First-principles data

- AlAuNb2 (space group I4/mmm): rSCAN volume per atom 16.8 Å³ per atom
- Zn4SrSb4 (space group I4/m): DFT (PBEsol) volume per atom 22.8 Å³ per atom
- indium monobismuthide (space group P-6m2), -1% uniaxial strain along [0001]: TM (remark: doubtful: it relaxed to a cell whose proportions differ from the given one's by over 8%) volume per atom 27.7 Å³ per atom [experimental value: unstrained InBi (P4/nmm): volume = 29.88 Å³/atom (diffraction)]
- CoVNaP2 (space group I-4m2): DFT (PBEsol) volume per atom 14.4 Å³ per atom
- AlHg2Cu5 (space group I4/mmm): DFT (r2SCAN) volume per atom 14.1 Å³ per atom
- C6Al2Cl10N2S4 (space group P-1): PET-OMAD-S+D3(BJ) (machine-learned potential) volume per atom 20.6 Å³ per atom [experimental value: volume = 22.63 Å³/atom (293 K, diffraction)]
- Cu2ZnSnS4 (space group I-42m), +2.25% uniaxial strain along [110]: BEEF-vdW volume per atom 21.1 Å³ per atom [experimental value: unstrained Cu2ZnSnS4 (I-4): volume = 20.02 Å³/atom (293 K, diffraction)]
- ordered Ge0.5Si3.5C (space group R3m), -1.5% biaxial strain in the (11-20) plane: DFT (PBEsol) volume per atom 15.9 Å³ per atom
- Y2H2BrI3 (space group P-3m1), P-3m1 order with 5% unlike pairs: HSE06+D3 volume per atom 25.9 Å³ per atom
- tetraiodomethane (space group I-42m): r²SCAN+D3(BJ) volume per atom 37.3 Å³ per atom
- Sc2Sr2Se5 (space group Ima2): DFT (PBEsol) volume per atom 28.3 Å³ per atom
- AuHf4GeC2 (space group P-6m2), -1.5% biaxial strain in the (0001) plane: r²SCAN+SOC volume per atom 15.7 Å³ per atom
- In6PAs5 (space group C222): PET-MAD-S 1.6 (machine-learned potential) volume per atom 27.9 Å³ per atom
- PtNiCo2Hf4 (space group Pm), at 20 GPa: MACE-MPA-0 (machine-learned potential) volume per atom 15.1 Å³ per atom
- SnAuSb (space group P3m1): DFT (PBEsol) volume per atom 24.4 Å³ per atom
- C3Cl3N3 (space group C2/c), at 2 GPa: r²SCAN+D4 volume per atom 15.1 Å³ per atom [experimental value: C3Cl3N3 (Pmmn) at ambient pressure: volume = 21.63 Å³/atom (diffraction)]
- COTe (space group R3m), +1% uniaxial strain along [11-20]: vdW-DF-cx volume per atom 27.8 Å³ per atom
- SnAu3 (space group Pmmn): DFT (r2SCAN) volume per atom 19.2 Å³ per atom
- PtBaS3 (space group P6_3/mmc): DFT (PBEsol) volume per atom 22.8 Å³ per atom
- C12H8AuN5O3 (space group C2), +0.75% biaxial strain in the (001) plane: PET-OMat-S+D3(BJ) (machine-learned potential) volume per atom 11.3 Å³ per atom
- Sc4SSeTe4 (space group Cm): r²SCAN+D3(BJ) volume per atom 27.5 Å³ per atom
- LiAgAlInS4 (space group I-4): DFT (PBEsol) volume per atom 21.5 Å³ per atom
- silicon(IV) chloride (space group I-43m): r²SCAN+D3(BJ) volume per atom 32.1 Å³ per atom
- FeSi2C6P6 (space group P-31m): DFT (LDA) volume per atom 16.7 Å³ per atom
- CuAl2-type iron digermanide: DFT (r2SCAN) (remark: doubtful) volume per atom 14.4 Å³ per atom
- PbSiN2 (space group I-42d): HSE12 volume per atom 13.4 Å³ per atom
- titanium(III) nitride (space group P6_3/mmc): DFT (PBEsol) volume per atom 9.6 Å³ per atom [experimental value: TiN (Fm-3m): volume = 9.49 Å³/atom (diffraction)]
- oxammite (C2H10N2O5), at 2 GPa: rVV10 volume per atom 7.6 Å³ per atom [experimental value: C2H10N2O5 (P21212) at ambient pressure: volume = 8.30 Å³/atom (diffraction)]
- manganese(II) hydride (space group I4/mmm), at 15 GPa: SevenNet-l3i5 (machine-learned potential) (remark: not the ground state) volume per atom 5.5 Å³ per atom
- TiSe2 (space group R-3m), at 8 GPa: HSE06+D3(BJ) volume per atom 19.5 Å³ per atom [experimental value: TiSe2 (P-3m1) at ambient pressure: volume = 21.80 Å³/atom (diffraction)]
- ZnMgSr4Sb4 (space group Cm): DFT (r2SCAN) volume per atom 33.4 Å³ per atom
- PtIrBaO6 (space group P312): DFT (PBEsol) (remark: doubtful) volume per atom 15.0 Å³ per atom